Task: estimate the vdW-DF3-opt2 result for La₄Ir₂I₃ (space group R3̄m).
Answer: magnetic moment 0.00 μB/atom

Task: estimate the rev-vdW-DF2 result for ThAsS (space group P4/nmm).
Answer: magnetic moment 0.00 μB/atom

Task: estimate the r2SCAN result for CrThN2 (space group P4/mmm).
Answer: magnetic moment 0.00 μB/atom

Task: estimate the HSE06+D3 result for Cu₂ZnIn₂S₅ (space group Cm).
Answer: magnetic moment 0.00 μB/atom

Q: What does r2SCAN+rVV10 give for Cu₂CdSnTe₄ (space group I4̄2m)?
A: The magnetic moment is 0.00 μB/atom.

Task: estimate the r2SCAN result for UIrAl (space group P6̄2m).
Answer: magnetic moment 0.00 μB/atom
Measurements on UIrAl (P-62m) find a saturation moment per atom of 0.32 μB (magnetization).

Q: What does r2SCAN give for ErCoC (space group P4₂/mmc) (remark: 4f moments left out)?
A: The magnetic moment is 0.00 μB/atom.

Q: What does rev-vdW-DF2 give for K₂PtC₂ (space group P3̄m1)?
A: The magnetic moment is 0.00 μB/atom.